Zn4S3Se (Pm), -0.75% uniaxial strain along [001]; mBJ; harmonic mean of the directional hole effective masses: 0.608 m_e
TiSi4C5 (R3m), +2% biaxial strain in the (0001) plane, other dimensions held; mBJ (remark: doubtful); harmonic mean of the directional hole effective masses: 1.742 m_e
HfSiO4 (hafnium(IV) silicate) (Fmmm); PBEsol (remark: doubtful); harmonic mean of the directional hole effective masses: 1.756 m_e
α-Sr3P2O8 (R-3m), (0001)-plane biaxial strain: +0.8%; LDA; harmonic mean of the directional hole effective masses: 1.859 m_e; energy difference ΔE with respect to the unstrained lattice: 0.768 meV atom⁻¹; mean biaxial stress (tension positive): 1.586 GPa
LiNbS3 (R3c), -1.5% biaxial strain in the (0001) plane; r²SCAN; harmonic mean of the directional hole effective masses: 0.744 m_e; energy difference ΔE with respect to the unstrained lattice: 2.689 meV atom⁻¹; mean biaxial stress (tension positive): -1.490 GPa
TlCdI3 (thallium cadmium triiodide) (Cmcm); r²SCAN; harmonic mean of the directional hole effective masses: 0.896 m_e
alpha-germanium(II) selenide; rev-vdW-DF2; harmonic mean of the directional hole effective masses: 0.338 m_e
rhombohedral tungsten(IV) sulfide, (0001)-plane biaxial strain: -2.4%; GFN1-xTB (tight binding); harmonic mean of the directional hole effective masses: 0.715 m_e; energy difference ΔE with respect to the unstrained lattice: 15.44 meV atom⁻¹; mean biaxial stress (tension positive): -6.349 GPa; vs expt.: WS2 (single-layer 2H, P63/mmc): hole mass = 0.45 m_e (monolayer, doped, 85 K, ARPES)
WMoS2Se2 (P-6m2); PBE; harmonic mean of the directional hole effective masses: 0.730 m_e
Na2ZnSiO4 (sodium zinc orthosilicate) (C222_1); PBEsol (remark: doubtful); harmonic mean of the directional hole effective masses: 3.735 m_e
Hf3TiO8 (C222); LAK (remark: doubtful); harmonic mean of the directional hole effective masses: 3.095 m_e
ZnPtF6 (R-3), +1% [11-20] uniaxial strain, lateral dimensions fixed; PBEsol (remark: doubtful); harmonic mean of the directional hole effective masses: 3.173 m_e
InGa3Se2S2 (P3m1), under an applied pressure of 2 GPa; PBE+D3(BJ); harmonic mean of the directional hole effective masses: 0.267 m_e
1:2 ordered perovskite barium magnesium niobium oxide, under an applied pressure of 10 GPa; optB86b-vdW; harmonic mean of the directional hole effective masses: 1.230 m_e
AlBN2 (Cm), under an applied pressure of 12 GPa; rev-vdW-DF2 (remark: doubtful); harmonic mean of the directional hole effective masses: 1.012 m_e
NaLi2Sc3N3Cl3 (Cm), +2.4% biaxial strain in the (010) plane, other dimensions held; PBEsol (remark: doubtful); harmonic mean of the directional hole effective masses: 4.510 m_e